Simulation summary

| Formula | Symmetry | System | measured | Functional | Remark | Result |
|---|---|---|---|---|---|---|
| BaPBr | Cc | - | - | WC | doubtful: the gap is so narrow that the bands may be inverted | harmonic average of the effective mass of holes over crystal directions 1.053 m0 |
| TaInSeS | Pmm2, no. 25 | superlattice with 1/1 periodicity | - | MACE-MPA-0 (machine-learned potential) | - | V/N 23.1 Å3/atom |
| Ga2TeSe | - | sheet, two layers, parallel, Se over a hollow | - | PBE+D3(BJ) | - | unit-cell edge length a 3.935 Å; average nearest-neighbor distance 2.518 Å; distance between the outermost atomic planes 13.04 Å; center-to-center interlayer distance 8.127 Å |
| K2SnGeSb2 | P3m1 | 1 + 1 superlattice | - | r²SCAN | - | Debye temperature from elastic constants 201.2 K |
| FeCoPt4Ni2 | Pmmm, no. 47 | superlattice with 1/1 periodicity | - | PBEsol | - | ρ 16.18 g/cc; average nearest-neighbor distance 2.620 Å; unit-cell edge length a 3.634 Å; lattice constant b 5.340 Å; length of lattice vector c 5.355 Å; mean interatomic distance between iron and its 12 nearest neighbouring atoms 2.642 Å |
| CaCl2-type calcium bromide | Pnnm, no. 58 | - | volume 32.74 Å³/atom (diffraction) | PBEsol | - | V/N 31.9 Å3/atom |
| MoTe2 (molybdenum ditelluride) | - | two-dimensional structure, bilayer, one layer rotated by 180°, Te at the hollow site | - | LDA+SOC | - | computed E_gap 0.93 eV |
| Cu2TaNbO6 | R-3 | 1 + 1 superlattice | - | MACE-MPA-0 (machine-learned potential) | - | G_VRH 64.79 GPa; Young's modulus (Voigt–Reuss–Hill average) 175.3 GPa; highest Gamma-point phonon wavenumber of the calculated cell 771.4 cm-1; Hill-averaged Poisson ratio 0.353; longitudinal sound speed in the polycrystalline material 6.302 km s⁻¹; isotropic aggregate V_S 3.001 km s⁻¹ |
| Sb2Se2Te | - | two-dimensional structure, bilayer, parallel stacking, Se over Se | - | PET-MAD-S 1.6+D3(BJ) (machine-learned potential) | - | interlayer binding energy of the bilayer 0.359 J/m^2 |
| YCl | - | sheet, two layers, turned 180°, Cl over Y | - | LDA | - | E_vac − E_F 5.03 eV |
| ordered InP0.5As0.5 | P-4m2, no. 115 | - | - | PBEsol | - | V/N 26.8 Å3/atom |
| LaYH2O4 | P-1 | 2 + 2 superlattice | - | PBEsol | - | ΔE_f -2.69 eV per atom |